In experiments on bulk YNbO4 (C2/c), the optical gap is 4.4 eV (luminescence excitation spectrum).
Q: What does HSE06@PBE give for the monoclinic yttrium orthoniobate(0 0 1) surface in #13 (10.5 Å thick film)?
A: The theoretical band gap is 5.53 eV.

As measured, GeS (Pnma) has an electron affinity of 4.11 eV (photoemission ionisation energy minus band gap).
Task: estimate the rev-vdW-DF2 result for a free-standing 2D crystal of alpha-germanium(II) sulfide (number of layers: 3).
Answer: electron affinity 3.78 eV

Task: estimate the PET-MAD-S 1.6 (machine-learned potential) result for the (11-20) surface of Si2CGe in P3m1 (5.1 Å film).
Answer: surface energy 0.71 J/m²

Q: What does optB88-vdW give for the (11-20) surface of ZrWC2 in P-6m2 (9.1 Å film) (remark: doubtful: it includes the strain energy of another functional's geometry)?
A: The surface energy is 2.71 J/m².

In the lab, Ag (phase not stated) shows a work function of 4.64 eV (one particular crystal face).
Q: What does r²SCAN give for the 4H-metallic silver(0001) surface in #194 (4.8 Å thick film)?
A: The work function is 4.55 eV.

Task: estimate the DFT-LDA result for CdCl2-type cadmium dibromide in #166.
Answer: volume 26.8 Å³ per atom

Q: What does GGA-PBEsol give for a neutral arsenic monovacancy (VAs) (site 3 of 3) in orthorhombic In6PAs5 in #21 (24-site supercell, all Δμ = 0 relative to the elemental phases) (remark: doubtful: it includes the strain energy of another functional's geometry)?
A: The defect formation energy is 2.06 eV.

Q: What does GGA-PBE give for the cubic WGe(0 0 1) surface in #198 (7.5 Å thick film)?
A: The work function is 4.26 eV.

Task: estimate the GGA-PBE result for copper at the cobalt position (CuCo) (next to 4 Fe and 8 Ni) in orthorhombic MnFe2Co4Ni5 in #47 (dopant: Cu, 25%).
Answer: density of states within about 0.4 eV of the Fermi level 0.982 states/eV per atom, spin polarisation near the Fermi level -22.54 %, net spin moment of the cell 15.05 μB and largest spin moment on one atom 2.763 μB

Q: What does GGA-PBEsol give for aluminum at the vanadium position (Al_V) in rutile vanadium(IV) oxide (1/8 substitution)?
A: The lattice constant a is 4.514 Å, the lattice constant c is 2.810 Å, the mean distance from the doped site to its 6 nearest neighbours is 1.902 Å and the change in volume per atom is -1.018 %.

Task: estimate the DFT-LDA result for the (0001) surface of InCu3O2 in R-3m (9.7 Å film).
Answer: work function 4.82 eV

Task: estimate the GGA-PBE result for monoclinic SnGeSi2O8 in #6.
Answer: theoretical band gap 1.76 eV

Q: What does rev-vdW-DF2 give for a free-standing 2D crystal of rhombohedral GeBi2Te4 in #160 (1-layer slab) (remark: doubtful)?
A: The electron affinity is 4.42 eV.

Q: What does GGA-PBE give for hexagonal ordered Mg0.5Zn0.5Se in #186?
A: The lowest optical phonon at the zone centre (negative if imaginary) is 32.22 cm⁻¹ and the mean electronic relative permittivity is 5.906.

In experiments on Cs2TeCl6 (Fm-3m), the volume is 31.69 Å³/atom (diffraction).
Q: What does PET-OMAD-S+D3(BJ) (machine-learned potential) give for vacancy-ordered double perovskite cesium hexachlorotellurate(IV)?
A: The volume is 29.0 Å³ per atom.

Experiment gives FePt (P4/mmm) a = 2.724, c = 3.72 Å (diffraction).
Q: What does GGA-PBEsol give for L10 iron platinum in #123?
A: The lattice constant a is 2.687 Å and the lattice constant c is 3.712 Å.